formula; symmetry; case; expt.; functional; work function [eV]
2H-TaS2; P63/mmc; (0001) surface; TaS2 (P63/mmc): work function 5.6 eV; r²SCAN+rVV10; 6.12
RhY3(011) surface; Pnma, no. 62; -; -; r2SCAN meta-GGA; 2.99
ZrY8N6(0001) surface; R-3, no. 148; -; -; r2SCAN meta-GGA; 4.10
AgIrNd2(20-1) surface; P2_1/m, no. 11; -; -; r2SCAN meta-GGA; 2.97
NiGdSi3(131) surface; Cmmm, no. 65; -; -; r²SCAN+rVV10; 4.01
HfTa3C2; P-3m1; (10-11) surface; -; r2SCAN meta-GGA; 3.81
Th3Si2S(105) surface; Immm, no. 71; -; -; r2SCAN meta-GGA; 3.08
Ga5PtY(102) surface; P4/mmm, no. 123; -; -; r2SCAN meta-GGA; 4.13
Hf6ON(0001) surface; R-3, no. 148; -; -; r2SCAN meta-GGA; 4.28
Ni3Zr2P3(102) surface; Pnma, no. 62; NM calculation; -; r2SCAN meta-GGA; 3.85
Al6Fe(101) surface; Cmcm, no. 63; NM calculation; -; r2SCAN meta-GGA; 4.25
Sc4ZrN5; I4/mmm; (001) surface; -; r2SCAN meta-GGA; 2.62